Simulation summary

B2 NiAl, at 5 GPa
functional: PET-OMAD-S (machine-learned potential)
G_Hill: 69.00 GPa
Young's modulus (Voigt–Reuss–Hill average): 183.4 GPa
elastic stiffness coefficient c11: 214.8 GPa
elastic stiffness coefficient c12: 160.3 GPa
elastic stiffness coefficient c44: 126.1 GPa
isotropic Poisson ratio (VRH): 0.329
observed: NiAl (Pm-3m): Poisson's ratio 0.31 (single crystal, aggregate average of measured single-crystal constants); NiAl (B2, Pm-3m) at ambient pressure: C12 143 GPa (single crystal, 298 K), C44 112 GPa (single crystal, 298 K); NiAl (Pm-3m) at ambient pressure: shear modulus 76 GPa, Young's modulus 188 GPa, C11 212 GPa

cristobalite-type BAsO4 [I-4]
functional: r²SCAN+rVV10
G_Hill: 45.27 GPa
Young's modulus (Voigt–Reuss–Hill average): 108.3 GPa
elastic stiffness coefficient c11: 124.3 GPa
elastic stiffness coefficient c12: -11.61 GPa
elastic stiffness coefficient c13: 53.72 GPa

orthorhombic Sc2InN3 [Immm]
functional: PBEsol
G_Hill: 127.9 GPa
Young's modulus (Voigt–Reuss–Hill average): 316.4 GPa
isotropic Poisson ratio (VRH): 0.237
v_L (polycrystal): 7.941 km/s
polycrystalline shear wave velocity: 4.662 km/s

tetragonal Ca2Sb [I4/mmm]
functional: PBEsol
G_Hill: 27.97 GPa
Young's modulus (Voigt–Reuss–Hill average): 67.24 GPa
elastic stiffness coefficient c11: 66.56 GPa
elastic stiffness coefficient c12: 18.34 GPa
elastic stiffness coefficient c13: 19.22 GPa
elastic stiffness coefficient c33: 96.97 GPa

tetragonal TaTiC2 [P4/mmm]
functional: PBEsol
G_Hill: 229.8 GPa
Young's modulus (Voigt–Reuss–Hill average): 552.2 GPa
maximum zone-centre vibrational frequency of the computational cell: 657.1 cm-1
isotropic Poisson ratio (VRH): 0.202
v_L (polycrystal): 7.836 km/s
polycrystalline shear wave velocity: 4.791 km/s

tetragonal Al2PN [P-4m2]
functional: PET-OMAD-S (machine-learned potential)
G_Hill: 66.13 GPa
Young's modulus (Voigt–Reuss–Hill average): 168.2 GPa
elastic stiffness coefficient c11: 231.2 GPa
elastic stiffness coefficient c12: 44.17 GPa
elastic stiffness coefficient c13: 94.77 GPa
elastic stiffness coefficient c33: 176.2 GPa

cubic LiAg2Ge [Fm-3m]
functional: PET-OMAD-S (machine-learned potential)
G_Hill: 23.37 GPa
Young's modulus (Voigt–Reuss–Hill average): 63.68 GPa
elastic stiffness coefficient c11: 84.94 GPa
elastic stiffness coefficient c12: 73.49 GPa
elastic stiffness coefficient c44: 53.52 GPa
isotropic Poisson ratio (VRH): 0.363

cubic Ti4C3N [Pm-3m]
functional: PET-OMAD-S (machine-learned potential)
G_Hill: 167.4 GPa
Young's modulus (Voigt–Reuss–Hill average): 414.1 GPa
maximum zone-centre vibrational frequency of the computational cell: 610.0 cm-1
mixing energy relative to TiC and TiN in the Fm-3m structure: -40.33 meV atom⁻¹
isotropic Poisson ratio (VRH): 0.237
v_L (polycrystal): 9.701 km/s